Simulation summary

Task: estimate the HSE result for Rb3NaAuICl2 (Pm) (remark: doubtful).
Answer: harmonic mean of the directional hole effective masses 1.901 m_e

Q: What does vdW-DF2 give for Na2PbOTe (P4/mmm) (on the lattice of Na2CdOTe) (remark: doubtful)?
A: The k (193 nm) is 1.625.

Q: What does r²SCAN give for GaPbIO6 (P312) (+0.5% biaxial strain in the (0001) plane)?
A: The calculated minimum direct energy gap is 2.629 eV.

Q: What does DFT-LDA give for MgZnGe2As4 (I-4)?
A: The transverse acoustic velocity v$_T$ in polycrystalline form is 2.583 km s⁻¹ and the Θ$_D$ (elastic) is 301.5 K.

Task: estimate the r²SCAN result for Mo$_2$C (P$\bar{3}$1m).
Answer: calculated bandgap 0.00 eV
Experiment gives Mo2C (hexagonal, L'3 type, P63/mmc) a band gap of 0 eV (a metal, no gap).

Q: What does DFT-LDA give for MgCd2S3 (P-3m1)?
A: The V/N is 18.3 Å3/atom.

Q: What does r²SCAN give for InBi2O4Br (P4/mmm) (remark: without LO-TO splitting)?
A: The highest optical phonon frequency at Γ is 554 cm-1.

Task: estimate the r2SCAN+rVV10 result for ZrMo$_2$N$_3$ (P4/mmm).
Answer: DOS near E$_F$ (about ±0.4 eV) 0.628 states/eV per atom

Q: What does DD-RSH-CAM give for Sr$_4$SSe$_3$ (P4/mmm)?
A: The calculated minimum direct energy gap is 3.836 eV.

Task: estimate the HSE result for Mg$_2$SnPbS$_2$Se$_2$ (Cm).
Answer: density ρ 5.367 g cm⁻³, nearest-neighbor distance averaged over all atoms 2.675 Å, unit-cell edge length a 13.86 Å, cell parameter along the b axis 3.962 Å, c-axis length 6.781 Å and conventional unit-cell parameter β 97.54 °

Task: estimate the r²SCAN result for 4H-SiC (P63mc) (-1.5% biaxial strain in the (10-10) plane).
Answer: c-axis length 9.923 Å, density ρ 3.308 g cm⁻³, nearest-neighbor distance averaged over all atoms 1.866 Å, shortest Si nearest-neighbour distance 1.865 Å, maximum first-shell Si–neighbour separation r$_{max}$ 1.880 Å and ε$_{zz}$ (z normal to the (10$\bar{1}$0) plane) 0.472 %
Measurements on unstrained SiC (4-layer polytype, P63mc) find a density of 3.21 g/cm³ (ceramic, sintered, mixed 4H/6H, powder with 0.6 wt% O). Measurements on unstrained SiC (4H, P63mc) find a = 3.073, c = 10.05 Å.

Task: estimate the SevenNet-0 (machine-learned potential) result for Y$_2$Co$_2$Ga (Immm).
Answer: V/N 18.5 Å3/atom

Q: What does r²SCAN give for CoNiB$_2$ (Amm2) (under 12 GPa pressure)?
A: The electron-phonon mass enhancement parameter λ is 0.337 and the electron mean free path λ (300 K) is 6.872 nm.

Task: estimate the r²SCAN result for CaSr2As2 (P-3m1).
Answer: density ρ 3.897 g cm⁻³, nearest-neighbor distance averaged over all atoms 3.104 Å, unit-cell edge length a 5.163 Å, c-axis length 6.741 Å and Sr-site bond length averaged over the 4 nearest neighbours 3.104 Å

Q: What does r2SCAN+D3(BJ) give for LaGaSeS (Pm)?
A: The V/N is 23.5 Å3/atom.

Q: What does HSE give for TaVSn (Imma)?
A: The DOS near E$_F$ (about ±0.4 eV) is 0.426 states/eV per atom.

Task: estimate the r²SCAN result for Pt$_3$B (P6$_3$22).
Answer: calculated bandgap 0.00 eV

Task: estimate the HSE03 result for Nb3V3Al2 (I4mm).
Answer: DOS near E$_F$ (about ±0.4 eV) 0.583 states/eV per atom, highest zone-center phonon frequency of the computed cell 342.8 cm-1 and ΔH$_{mix}$ relative to V$_3$Al (P4/mmm) and Nb$_3$Al (P4/mmm) 37.51 meV per atom

Task: estimate the MACE-MPA-0+D3(BJ) (machine-learned potential) result for CO$_2$ (R$\bar{3}$m) (under 3 GPa pressure).
Answer: V/N 13.3 Å3/atom
Experimentally, CO2 (Pa-3) at ambient pressure has a volume of 14.82 Å³/atom (150 K, diffraction).

Q: What does r²SCAN give for Mg$_2$ZrS$_3$O (Cm) (remark: doubtful)?
A: The electron effective mass m* is 2.47 m_e.

Task: estimate the HSE result for CaCdOSe (P6$_3$mc).
Answer: min. optical phonon freq. at Γ (imag. as negative) 45.77 cm-1

Q: What does GGA-PBEsol give for Rb$_4$H$_2$O$_2$BrCl (Pm)?
A: The min. optical phonon freq. at Γ (imag. as negative) is 36.56 cm-1, the direction-averaged optical dielectric constant is 2.549 and the polarization-averaged long-wavelength refractive index is 1.596.

Q: What does MACE-MPA-0+D3(BJ) (machine-learned potential) give for RuO$_4$ (C2/c) (under 3 GPa pressure)?
A: The V/N is 14.1 Å3/atom.

Q: What does r²SCAN give for TiTaNbMo$_3$ (Cmm2)?
A: The V/N is 16.4 Å3/atom.

Task: estimate the MACE-MPA-0 (machine-learned potential) result for BaAl$_2$O$_4$ (Ama2) (under biaxial strain of +1% in the (001) plane).
Answer: V/N 15.6 Å3/atom
In the lab, unstrained BaAl2O4 (P6322) shows a volume of 14.82 Å³/atom (diffraction).

Q: What does AM05 give for SrPdPt2O6 (Cmmm) (+3% biaxial strain in the (100) plane)?
A: The DOS near E$_F$ (about ±0.2 eV) is 0.302 states/eV per atom.

Q: What does HSE06+D3(BJ) give for Ge4SF6 (R3) (at 1.5 GPa)?
A: The calculated minimum direct energy gap is 4.073 eV.

Q: What does SevenNet-0+D3(BJ) (machine-learned potential) give for MgGa$_2$Se$_3$Te (P1)?
A: The V/N is 26.0 Å3/atom.

Task: estimate the rSCAN result for FeMn (Pm$\bar{3}$m).
Answer: total magnetic moment per atom 3.11 Bohr magnetons per atom

Q: What does r²SCAN give for Na$_2$CuGaF$_6$ (C2/m)?
A: The electron effective mass m* is 0.76 m_e.

Q: What does rev-vdW-DF2 give for h-BN (P6$_3$/mmc) (+3% [0001]/[1$\bar{1}$00] shear strain)?
A: The energy difference ΔE with respect to the unstrained lattice is 0.128 meV per atom and the τ is 0.162 GPa.

Q: What does HSE give for TiCuAl (Immm) (remark: doubtful: it includes the strain energy of another functional's geometry)?
A: The ΔE$_f$ is -0.26 eV/atom.